Simulation summary

Task: estimate the mBEEF result for hexagonal SnSi3 [P-6m2] (+1% [0001] uniaxial strain) (remark: doubtful: so small a gap may close between the k-points).
Answer: calculated band gap 0.05 eV

Q: What does r²SCAN give for monoclinic Ga4Te3SSe2 [Cm]?
A: The calculated band gap is 1.02 eV.

Q: What does HSE06 give for tetragonal Cu4P [I4/m]?
A: The calculated band gap is 0.00 eV.

Task: estimate the optB86b-vdW result for BaPb3Te4 [Cmmm].
Answer: calculated band gap 1.08 eV

Task: estimate the PBEsol+DMFT result for hexagonal HfTiAsP [P-6m2].
Answer: calculated band gap 0.00 eV

Task: estimate the LAK result for Mg4RhAg [P4/mmm] (at 4.5 GPa).
Answer: calculated band gap 0.00 eV

Q: What does LC-ωPBE+SOC give for monoclinic LaInSeS [Pm] (keeping the LaAlSeS lattice)?
A: The calculated band gap is 4.43 eV.

Task: estimate the PBEsol result for tetragonal CsRbCa2P2 [P4mm].
Answer: calculated band gap 1.55 eV

Q: What does HISS give for hexagonal LaYPd4Al2 [P-6m2]?
A: The calculated band gap is 0.00 eV.

Q: What does HSE06 give for Y3Ir2Au [P4/mmm]?
A: The calculated band gap is 0.00 eV.

Task: estimate the HISS+SOC result for tetragonal Cu4TiTe4 [I-42m] (+1.5% uniaxial deformation along [110], cell otherwise fixed).
Answer: calculated band gap 1.56 eV

Q: What does r²SCAN0 give for orthorhombic CsAuTe [Cmcm]?
A: The calculated band gap is 3.39 eV.

Q: What does HSE06+D3(BJ) give for orthorhombic ClF3 [Cmc2_1]?
A: The calculated band gap is 4.51 eV.

Task: estimate the AM05 result for tetragonal CaMgSi [P4/nmm].
Answer: calculated band gap 0.00 eV
In experiments on CaMgSi (Pnma), the band gap is 0.26 eV (photoemission).

Q: What does HSE06 give for tetragonal AgCu2SbTe4 [I-42m] ((110) biaxial strain, ε = +0.75%) (remark: doubtful)?
A: The calculated band gap is 0.30 eV.

Q: What does r²SCAN-L give for PtSiP2 [P-4m2]?
A: The calculated band gap is 0.00 eV.

Task: estimate the HSE06 result for NbVP [P-62m].
Answer: calculated band gap 0.00 eV

Q: What does HISS give for ZnCrF6 [R-3] (+1.2% uniaxial strain along [0001])?
A: The calculated band gap is 4.50 eV.

Task: estimate the LDA result for tetragonal PdZn2 [P4/mmm].
Answer: calculated band gap 0.00 eV

Task: estimate the HSE12s result for tetragonal Pt2NiGa [P4/mmm] (shear strain of +4.5% between the [001] and [100] directions).
Answer: calculated band gap 0.00 eV

Q: What does DD-r²SCANH give for MgMoO4 [Cmcm]?
A: The calculated band gap is 6.78 eV.
Measurements on MgMoO4 (C2/m) find an optical gap of 4.97 eV (the energy at which the edge's Urbach tails converge, from 100 to 500 K, by optical absorption, on a single crystal).

Task: estimate the r²SCAN result for chalcopyrite CdSiAs2 ((100)-plane biaxial strain: +2%, cell clamped out of plane).
Answer: calculated band gap 0.82 eV
As measured, unstrained CdSiAs2 (I-42d) has a band gap of 1.52 eV.

Task: estimate the r²SCAN result for orthorhombic Sc4S3O4 [Amm2].
Answer: calculated band gap 1.90 eV

Task: estimate the HSE06 result for tetragonal Li2GeMoN4 [I-4] ((001)-plane biaxial strain: +2%, cell clamped out of plane).
Answer: calculated band gap 2.75 eV